DFT results

formula, space group, system, method, remark, average volume per atom [Å3/atom], measured
hexagonal dysprosium sesquioxide, -, -, DFT (r2SCAN), -, 13.6, Dy2O3 (Ia-3): volume 15.01 Å³/atom (diffraction)
BaRu2Ga5, Immm, -, hybrid DFT (HSE06), -, 21.1, -
LaPdCuZn, R3m, "(0001) biaxial strain, ε = -0.5%", PET-OMat-S (machine-learned potential), -, 20.3, -
La2Hf2O5Se2, I4/mmm, -, SevenNet-0 (machine-learned potential), -, 18.6, -
CaAl2SnO6, P-3m1, -, HSE06+D3, -, 11.2, -
Ti2FeIr2PdZnGa, I212121, -2.4% uniaxial strain along [100], DFT (r2SCAN), -, 13.8, -
orthorhombic-II hafnium(IV) oxide, -, "(001) biaxial strain, ε = -1.5%", DFT (r2SCAN), -, 9.6, unstrained HfO2 (P21/c): volume 11.53 Å³/atom (diffraction)
Ga6AlAs6Sb, R3m, "(11-20) biaxial strain, ε = +1.5%", PET-OMat-S+D3(BJ) (machine-learned potential), -, 24.3, -
Y4HfN5, I4/m, -, DFT (PBEsol), -, 13.5, -
CdHgSSe, Pmm2, -, DFT (PBEsol), -, 26.9, -
Ti3RuZn2, I4/mmm, "I4/mmm ordering, 56% unlike pairs", DFT (r2SCAN), -, 15.0, -
Y5ZrZn6, Immm, -, DFT (r2SCAN), -, 21.8, -
Ba2AuN, Cmcm, +2% biaxial strain in the (001) plane, vdW-DF3-opt2, -, 27.6, -
Fe2CoMn3, P2/m, at 12 GPa, MEAM (force field), -, 11.1, -
Zn3PbHg2S6, P1, -, MACE-MPA-0 (machine-learned potential), -, 24.4, -
CuCrTe2, Cm, -, DFT (r2SCAN), not the ground state, 23.8, -